First-principles data

crystal, symmetry, case, method, remark, result, experimental value
GaCl3, C2/m, -, MS2, -, computed energy band gap 4.79 eV, -
CsIO₃, "R3m, No. 160", -, r2SCAN+D4, -, mean atomic volume 20.2 Å^3/atom, "volume = 20.37 Å³/atom (296 K, diffraction)"
Nb₃Se₅Cl₇, "P2₁/m, No. 11", -, r2SCAN+D4, -, lattice constant a 7.737 angstrom; lattice constant b 12.682 angstrom; lattice parameter c 8.170 angstrom; interaxial angle β 107.17 °, -
LiCuVO₄, "Imma, No. 74", -, HSEsol, -, static k value 12.3, "static permittivity = 7.4 (single crystal, along a, 2 K, linear background of quasi-static polarisation loops)"
K₂Mn(SO₄)₂·2H₂O, "P1̄, No. 2", -, vdW-DF3-opt2, -, m_spin(Mn) 4.15 Bohr magnetons, -
B₄C, "Cm, No. 8", -, PBE0, -, K0 252 GPa, B4C (R-3m): bulk modulus = 255 GPa
Tl₆SI₄, "P4/mnc, No. 128", r2SCAN+rVV10 optimized structure, PBE0, -, computed smallest direct gap 2.62 eV, band gap = 2.04 eV
MnB4, P21/c, -, RPBE, -, mean atomic volume 7.3 Å^3/atom, MnB4 (C2/m): volume = 7.33 Å³/atom (diffraction)
tetragonal zircon BiVO₄, "I4₁/amd, No. 141", -, revPBE+D3, -, mean atomic volume 14.5 Å^3/atom, volume = 14.63 Å³/atom (diffraction)
Gd5Si3, P63/mcm, -, optB86b-vdW, -, magnetic moment 4.62 Bohr magnetons per atom, -
MnP-type IrSi, "Pnma, No. 62", -, GGA-PBE, -, lattice constant a 5.572 angstrom; lattice constant b 3.277 angstrom; lattice parameter c 6.304 angstrom, "a = 5.558, b = 3.211, c = 6.273 Å (diffraction, on the paper's own axes)"
beta-NaFeO2-type LiGaS₂, -, -, HSE, -, computed energy band gap 4.24 eV, "band gap = 4.15 eV (orthorhombic Pna21, single crystal, optical absorption)"
cubic Laves phase LuAl₂, "Fd3̄m, No. 227", single point on the r2SCAN geometry, RPA, -, cohesive energy (Ec) 3.98 eV per atom, -
sperrylite (PtAs₂), -, single point on the r2SCAN geometry, LC-ωPBE, -, computed energy band gap 4.48 eV, "band gap = 0.5 eV (ceramic, thermal gap, approximate, resistivity vs temperature)"
BaLa₂In₂S₇, "Pbam, No. 55", single point on the r2SCAN geometry, "G0W0 from r2SCAN, plus r2SCAN's shift by spin-orbit coupling", -, computed smallest direct gap 2.59 eV, -
ThOTe, P4/nmm, on the r2SCAN structure, HSE06 with spin-orbit coupling, it relaxed far from the starting structure, computed smallest direct gap 1.06 eV, "optical gap = 1.45 eV (at an unstated temperature, by optical absorption, on a single crystal)"
filled skutterudite EuRu₄Sb₁₂, -, -, HSE, -, mean atomic volume 23.5 Å^3/atom, -
zircon-type YbVO₄, -, -, vdW-DF2, -, mean atomic volume 13.9 Å^3/atom, volume = 12.87 Å³/atom (diffraction)
Mn₂ZnAs₂, "P3̄m1, No. 164", -, revTPSS, -, m_spin(Mn) 2.51 Bohr magnetons, -
orthorhombic perovskite NdGaO₃, -, -, r2SCAN0, the highest polar mode's, TO(Γ) frequency 625 cm-1, -
beta-MnS, F-43m, -, vdW-DF2, -, lattice constant a 5.612 angstrom, "a = 5.6 Å (sphalerite, 298 K)"
zinc-blende CuCl, -, -, r2SCAN+rVV10, -, highest vibrational frequency at Γ including longitudinal-transverse optical splitting 202 cm-1; long-wavelength LO phonon frequency ωLO 202 cm-1, "zone-centre LO phonon = 26 meV, or 210 cm⁻¹ (bulk value)"
fcc Ir, -, -, revPBE, -, longitudinal wave velocity vl 5.35 km s⁻¹; transverse sound velocity vt 3.14 km s⁻¹; Debye characteristic temperature 423 K, "longitudinal speed of sound = 5.416 km/s (cubic, 0 K), transverse speed of sound = 3050 m/s (fcc), Debye temperature = 420 K (calorimetric, fit of specific heat)"
Ba₆BiB₃S₁₂, "P2₁/c, No. 14", -, vdW-DF3-opt2, -, formation energy from the elements -1.52 eV per atom, -